First-principles data

DFT (PBEsol) run on FeIr3 (Pm-3m), Ga_Fe, substitution level 1/8 (remark: doubtful: the cells may be in different spin or electronic states, so their differences needn't come from the stated change) finished: a-axis length = 3.774 Å, doped-site bond distance d_avg, averaged over the 12 nearest neighbours = 2.705 Å, volumetric strain based on volume per atom = 2.219 %
PET-OMAD-S (machine-learned potential) run on Ba8AuIn2 (C2/m) finished: V/N = 42 Å3/atom
r2SCAN meta-GGA run on Ga2B3P5 (Imm2), neutral V_P (next to 3 B), cell size N_atoms = 30 finished: average nearest-neighbor outward relaxation at the defect site = 0.129 Å, maximum change in position of a host atom = 2.370 Å
sX-LDA run on Cs2NH5 (Cm), (010) face, d_slab = 4.4 Å (remark: doubtful: it includes the strain energy of another functional's geometry) finished: surface energy σ = 0.2 J m-2
vdW-DF-cx run on La5Pd2Au (I4/mcm), neutral V_La (14-fold site), 32-atom cell, chemical potentials of the pure elements (remark: doubtful: it includes the strain energy of another functional's geometry) finished: defect formation energy = 1.6 eV
DFT (PBEsol) run on Cs4TlBi3 (Pmm2), neutral Bi vacancy (site 2 of 3), 32-atom cell, from the pure elements finished: defect formation energy = 1.4 eV
r2SCAN meta-GGA run on ZnTe (F-43m), (110) face, d_slab = 17.1 Å finished: surface energy σ = 0.3 J m-2 [experiment: surface energy 0.56 J/m² ((110) face, fracture energy, fracture experiments)]
r²SCAN0 run on 2H-CuAlO2, Zr_Cu, substitution level 1/8 (remark: doubtful: the moment doesn't fit the electron count, so bands are partly filled on this k-mesh) finished: computed widest gap in the density of states around EF = 0.700 eV, computed E_LUMO − E_HOMO = 0.000 eV, total magnetic moment per cell = 1.221 μB, highest spin magnetic moment among all atomic sites = 0.397 μB
r2SCAN meta-GGA run on NbFeB4 (P6/mmm), neutral O_i, cell size N_atoms = 24 finished: electronic DOS in a window of about ±0.4 eV centered on the Fermi energy = 0.332 states/eV per atom
DFT-LDA run on Sc2PBi (R3m) finished: electronic DOS in a window of about ±0.4 eV centered on the Fermi energy = 0.701 states/eV per atom
SCAN run on chalcopyrite CuAlSe2 finished: V/N = 22 Å3/atom [experiment: volume 21.54 Å³/atom (diffraction)]
r2SCAN meta-GGA run on HfFe2Al (P4/mmm), Zr_Hf, 12.5% Zr substitution (remark: doubtful: the cells may be in different spin or electronic states, so their differences needn't come from the stated change) finished: electronic DOS in a window of about ±0.4 eV centered on the Fermi energy = 0.588 states/eV per atom, spin polarisation in the vicinity of the Fermi level = -32.89 %, total magnetic moment per cell = 7.018 μB, highest spin magnetic moment among all atomic sites = 1.511 μB